Simulation summary

[LDA] cubic perovskite TlCsCl3 (Fm-3m), uniaxial [111] strain of -1.5%: effective mass of electrons = 0.20 mₑ
[RPBE] Sr2GaSbO6 (Fm-3m): effective mass of electrons = 0.20 mₑ
[r2SCAN+D3(BJ)] MoWS2Se2 (Pm), (001) biaxial strain, ε = -1.5% (remark: doubtful): effective mass of electrons = 0.53 mₑ
[optB88-vdW] chromium oxide CrO3 (Ama2), uniaxial [100] strain of +3%, laterally clamped (remark: doubtful): effective mass of electrons = 4.76 mₑ
[PBE] α-Mg2SiO4, external pressure of 2.5 GPa: effective mass of electrons = 0.41 mₑ
[PBE] Sc4InN5 (R-3m): effective mass of electrons = 0.37 mₑ
[r2SCAN+rVV10] Ba3HfTi2O9 (P4mm), -3% uniaxial strain along [001], other dimensions held: effective mass of electrons = 0.69 mₑ
[r2SCAN] potassium lutetium sulfide KLuS2 (R-3m), external pressure of 0.5 GPa: effective mass of electrons = 0.51 mₑ
[PW91] Al2InP2Sb (P3m1): effective mass of electrons = 0.12 mₑ
[PBEsol] scandium indium gallium oxide ScInGa2O6 (R3), (0001) biaxial strain, ε = -1.5%: effective mass of electrons = 0.31 mₑ
[LDA] LaYAl2O6 (R32): effective mass of electrons = 1.29 mₑ
[revTPSS] barium zirconium lead oxide Ba2ZrPbO6 (Fm-3m): effective mass of electrons = 0.37 mₑ
[LDA] indium copper oxide InCu7O4 (C2/m), uniaxial [001] strain of +1%: effective mass of electrons = 0.21 mₑ
[PBE] LaLuO3 (P-3m1): effective mass of electrons = 1.61 mₑ
[PBE] ordered Ge1.5Sn1.5N4 (R3): effective mass of electrons = 0.12 mₑ
[optB88-vdW] monoclinic HfO2 (P21/c), uniaxial [001] strain of -3%, laterally clamped: effective mass of electrons = 1.38 mₑ
[PBE+D3(BJ)] ordered Ga0.25Al0.75N (Pm): effective mass of electrons = 0.27 mₑ
[optB88-vdW] SbTaCl8 (Cmmm), external pressure of 1 GPa: effective mass of electrons = 0.55 mₑ
[rSCAN] potassium lithium niobium oxide KLiNb2O6 (C2), under biaxial strain of +2.4% in the (001) plane, other dimensions fixed (remark: doubtful): effective mass of electrons = 2.59 mₑ
[r2SCAN] lisitsynite (KBSi2O6), uniaxial [001] strain of +3%: effective mass of electrons = 0.52 mₑ
[PBE] Sn2CO6 (C222), at 12 GPa: effective mass of electrons = 0.35 mₑ
[PBE] tantalum oxide Ta2O5 (Pmmn), uniaxial [010] strain of -2.25%, laterally clamped: effective mass of electrons = 0.49 mₑ
[r2SCAN+rVV10] willemite-II Si3N4 (I-43d), (001) biaxial strain, ε = +1%: effective mass of electrons = 0.56 mₑ [experiment: Si3N4 (amorphous): electron mass 0.5 m_e (film, approximate value)]
[PBEsol+D3(BJ)] 10H-ZnS (P63mc), at 1.5 GPa: effective mass of electrons = 0.17 mₑ [experiment: ZnS (F-43m) at ambient pressure: electron mass 0.2 m_e (infrared cyclotron resonance in pulsed fields)]